Computed values

crystal & space group & system & expt. & method & result \\
\hline
Gd$_5$AgS$_8$ & I-4 & - & - & DFT (r2SCAN) & energy above hull 27 meV/atom; cohesive energy 5.42 eV/atom; density 6.43 g/cm³ \\
FeWO$_4$Cl & P4/nmm & - & - & hybrid DFT (HSE06) & computed band gap 3.61 eV \\
K$_2$MgHfS$_4$ & P2/m & - & - & r2SCAN shifted to the HSE06 gap & computed onset above band gap 0.06 eV; onset of direct absorption at 10 per μm 3.64 eV; direct absorption at 589 nm 0.00 per μm; efficiency of an ideal solar cell 0.5 μm thick by direct absorption 12.3 % \\
ordered Ba$_{0.5}$Sr$_{0.5}$CuGe & P-3m1 & - & - & DFT (r2SCAN) & interband ε2 (3 eV) 3.0; interband ε2 (5 eV) 5.8 \\
CrMnRuGe & F-43m & - & - & DFT (r2SCAN) & unscreened plasma energy of free electrons 3.77 eV; lowest plasmon 19.23 eV; sunlight absorbed by an opaque piece 52 %; daylight through a 10 nm film 22 %; mean interband ε2 from 800 to 2500 nm 12 \\
Sr2Fe2O5 & Pbcm & - & Sr2Fe2O5 (Ima2): band gap 2.0 eV (film, optical transmission edge) & hybrid DFT (HSE06) & computed band gap 3.25 eV \\
D03 Fe$_3$Ni & - & - & - & DFT (r2SCAN) & energy of formation -0.04 eV per atom \\
ordered Y$_3$GeTe$_{0.5}$S$_{1.5}$ & C2/m & - & - & DFT (r2SCAN) & colour CIELAB (L*) 63; colour CIELAB (a*) 2; colour CIELAB (b*) 0.00; colour CIELAB (C*) 2 \\
Na$_4$CoTeO$_6$ & P2/c & - & - & r2SCAN+U & electron mass (at 8° from [101]) 0.44 m_e; electron mass (along b) 0.46 m_e; electron mass (at 6° from [10−1]) 0.47 m_e \\
Gd$_3$AlVS$_7$ & P6$_3$ & - & - & hybrid DFT (HSE06) & computed least direct gap 2.41 eV \\
PtCu2Zn5 & I4/mmm & - & - & DFT (r2SCAN) & field gradient Vzz (Cu) 2.03 ×10²¹ V/m²; field gradient's asymmetry (Cu) 0.00; quadrupole coupling size (Cu) 10.8 MHz; highest NQR line (Cu) 5.39 MHz \\
lanthanum diarsenide & P2$_1$/c & - & LaAs2 (high-temperature LaAs2 type (above 750 C), C2/c): density 6.389 g/cm³ (B2/b setting, gamma = 135.16 deg, X-ray diffraction) & r2SCAN+rVV10 & shear modulus 41.8 GPa; Young's modulus 104 GPa; Poisson ratio 0.25; density 6.37 g/cm³; hydrostatic bulk modulus 67.9 GPa; universal anisotropy index 0.27 \\
rhombohedral neodymium aluminum oxide & - & - & - & DFT (r2SCAN) & field gradient Vzz (Al) 0.189 ×10²¹ V/m²; field gradient's asymmetry (Al) 0.00; quadrupole coupling size (Al) 0.668 MHz; highest NQR line (Al) 0.201 MHz; field gradient Vzz (O) 2.07 ×10²¹ V/m²; field gradient's asymmetry (O) 0.53 \\
HfZr$_2$Zn$_3$ & P4/mmm & - & - & DFT (r2SCAN) & shear modulus 53.7 GPa; Young's modulus 140 GPa; Poisson ratio 0.30; density 8.52 g/cm³; hydrostatic bulk modulus 119 GPa; universal anisotropy index 1.5 \\
Y2CuAgSn2 & Pm & 119Sn Mössbauer spectrum & - & DFT (r2SCAN) & mean isomer shift against CaSnO3 or SnO2 1.69 mm/s \\
Y$_2$Rh & C2/m & - & - & DFT (r2SCAN) & electrons per atom (filled shells, Y 4d) 1.9; band centre from the Fermi level (filled shells, Y 4d) -1.77 eV; electrons per atom (filled shells, Rh 4d) 8.4; band centre from the Fermi level (filled shells, Rh 4d) -2.55 eV \\
Sc4Sb3Se & Cmmm & - & - & DFT (r2SCAN) & bulk modulus 73 GPa \\
CsPuSeS & R3m & - & - & r2SCAN+rVV10 & site moments (Pu) 4.77 μB; site moments (Se) -0.07 μB; site moments (S) -0.06 μB \\
Er$_3$Fe$_4$Ge$_4$ & Immm & - & - & DFT (r2SCAN) & energy of formation -0.53 eV per atom \\
Co$_3$Rh & Pmmn & - & - & DFT (r2SCAN) & nearest neighbours (Co–Co) 2.47 Å; nearest neighbours (Co–Rh) 2.54 Å \\
CoTaTe3 & P21/m & - & - & r2SCAN+rVV10 & electrons per atom (filled shells, Te 5p) 4.3; band centre from the Fermi level (filled shells, Te 5p) -3.13 eV \\
Sc2Te3 & Fdd2 & - & Sc2Te3 (Fddd): volume 29.41 Å³/atom (298 K, diffraction) & r2SCAN+rVV10 & volume 30.6 Å³ per atom \\
La5RuPt2 & C2/m & - & - & DFT (r2SCAN) & electrons per atom (filled shells, La 5d) 2.0; band centre from the Fermi level (filled shells, La 5d) -2.06 eV; electrons per atom (filled shells, La 4f) 0.2; band centre from the Fermi level (filled shells, La 4f) -2.13 eV; electrons per atom (filled shells, Ru 4d) 7.4; band centre from the Fermi level (filled shells, Ru 4d) -2.06 eV \\
Na2LaHgF8 & P-1 & - & - & hybrid DFT (HSE06) & sizes of the largest moments within atomic spheres (Hg) 0.35 μB; sizes of the largest moments within atomic spheres (F) 0.18 μB \\
Pd$_3$Au$_2$In$_3$ & P6$_3$/mcm & - & - & DFT (r2SCAN) & volume 18.8 Å³ per atom \\
In2Ga & C2/m & - & - & DFT (r2SCAN) & electrons per atom (filled shells, Ga 4p) 1.7; band centre from the Fermi level (filled shells, Ga 4p) -3.70 eV \\
CaAuBr$_4$ & P2$_1$/c & - & - & r2SCAN+rVV10 & net moment 0.00 μB per atom \\
CrV$_2$Te$_6$ & C2/m & - & - & r2SCAN+rVV10 & magnetisation 0.26 T; spin polarisation at Fermi level 37 % \\
HfPN$_3$ & C2/c & - & - & r2SCAN+SOC & valence spin splitting 0.00 meV; valence spin splitting coefficient α 0.00 eV Å; conduction spin splitting 0.00 meV; conduction spin splitting coefficient α 0.00 eV Å \\
Mg$_8$IrPt$_2$ & C2/m & - & - & DFT (r2SCAN) & elastic constant (C46) -1.2 GPa \\
ordered Sr$_{3.5}$Ca$_{0.5}$RhO$_6$ & R32 & - & - & DFT (r2SCAN) & electrons per atom (filled shells, Rh 4d) 7.0; band centre from the valence band top (filled shells, Rh 4d) -3.38 eV; electrons per atom (filled shells, O 2p) 5.2; band centre from the valence band top (filled shells, O 2p) -2.66 eV \\
HfPd$_3$ & Pm-3m & - & - & DFT (r2SCAN) & shear modulus 91.0 GPa; Young's modulus 236 GPa; Poisson ratio 0.30; density 13.1 g/cm³; hydrostatic bulk modulus 197 GPa; universal anisotropy index 0.20 \\